Computed values

orthorhombic CaMg2Se3 (Immm, orthorhombic) by DFT (PBEsol) => energy of formation -1.50 eV/atom
CaO (burnt lime) by DFT-LDA => volume 13.2 Å³/atom; vs experiment: volume 13.95 Å³/atom (298 K, diffraction)